According to rev-vdW-DF2, Rb2Cu2TiS4 (P42/mcm, #132) has a formation energy of -1.14 eV per atom.

According to revPBE+D3, monoclinic silver orthovanadate has a formation energy of -0.96 eV per atom.

At the HSE level, gadolinium gallium garnet (Ia-3d, #230) shows a bulk modulus of 171 GPa. Experimentally, Gd3Ga5O12 (Ia-3d) has a bulk modulus of 169 GPa (X-ray diffraction in a diamond-anvil cell to 10.2 GPa).

According to vdW-DF-cx, Bi2Hg3S2Cl8 (C2/m) has a lattice constant a of 12.983 Å, a lattice constant b of 7.418 Å, a lattice constant c of 9.286 Å and a cell angle β of 117.37 degrees. Experiment gives it a = 12.938, b = 7.383, c = 9.261 Å (on the paper's own axes).

At the r2SCAN0 level, CaFe4Sb12 (Im-3, #204) shows a lattice constant a of 9.317 Å. Experimentally, it has a = 9.162 Å (filled skutterudite).

At the optB88-vdW, Reuss's bound, as under hydrostatic pressure level, lithium tetraborate (I41cd, #110) shows a bulk modulus of 39 GPa.

At the LDA level, Mo2N (I41/amd) shows a bulk modulus of 335 GPa. As measured, Mo2N (phase not stated) has a bulk modulus of 301 GPa.

At the QSGW with the vertex level, KAsSe2 (Cc, #9) (r2SCAN+rVV10 optimized structure) shows a calculated band gap of 3.05 eV.

According to rVV10, half-Heusler titanium cobalt antimonide (F-43m, #216) has an isotropic shear modulus of 72.0 GPa, an isotropic Young's modulus of 184 GPa, an isotropic Poisson's ratio of 0.277, an elastic constant C11 of 248 GPa, an elastic constant C12 of 82.5 GPa and an elastic constant C13 of 82.5 GPa. In the lab, it shows a Young's modulus of 196 GPa (half-Heusler, polycrystal, PEM).

At the PBE+D3 level, α-lithium zinc phosphate shows a volume of 12.0 Å³ per atom. In experiments on it, the volume is 12.02 Å³/atom (diffraction).

According to AM05, zinc-blende GaP (F-43m) has a lattice constant a of 5.448 Å. Experimentally, GaP (F-43m) has a = 5.45 Å (300 K).

At the PET-OMat (a learned potential that was trained on PBE), at its own relaxed structure and not DFT's level, linnaeite (tricobalt tetrasulfide) shows a volume of 14.3 Å³ per atom. When it is measured, the volume is 14.84 Å³/atom (diffraction).